[r2SCAN] Fe2Co3 (space group I4/mmm, tetragonal): G = 122 GPa, Young's modulus E = 304 GPa
[r2SCAN] RaZr2O5 (space group C2/m, monoclinic): G = 56 GPa, Young's modulus E = 147 GPa
[r2SCAN+rVV10] anti-bixbyite Mg3N2: G = 86 GPa, Young's modulus E = 208 GPa
[r2SCAN] H-phase Ti2CS: G = 141 GPa, Young's modulus E = 339 GPa; vs expt.: shear modulus 125 GPa (hexagonal 211 MAX phase, ceramic, 300 K, ultrasonic echo-pulse), Young's modulus 293 GPa (polycrystal, sound velocity)
[r2SCAN] wurtzite CdO (space group P63mc, hexagonal): G = 15 GPa, Young's modulus E = 44 GPa
[r2SCAN] MgNiGe (space group Pnma, orthorhombic): G = 46 GPa, Young's modulus E = 120 GPa
[r2SCAN+rVV10] Sr3In2 (space group I4/mmm, tetragonal): G = 16 GPa, Young's modulus E = 38 GPa
[r2SCAN] SnS2 (space group Fdd2): G = 7 GPa, Young's modulus E = 18 GPa
[r2SCAN] Zr4ON (space group P-3m1): G = 95 GPa, Young's modulus E = 241 GPa
[r2SCAN] ordered ZnGe0.5Si0.5N2 (space group P21, monoclinic): G = 114 GPa, Young's modulus E = 288 GPa
[r2SCAN+rVV10] Ra5MoN5 (space group C2/m, monoclinic): G = 15 GPa, Young's modulus E = 39 GPa
[PBEsol] Hf2Pd2In (space group P4/mbm, tetragonal): G = 59 GPa, Young's modulus E = 157 GPa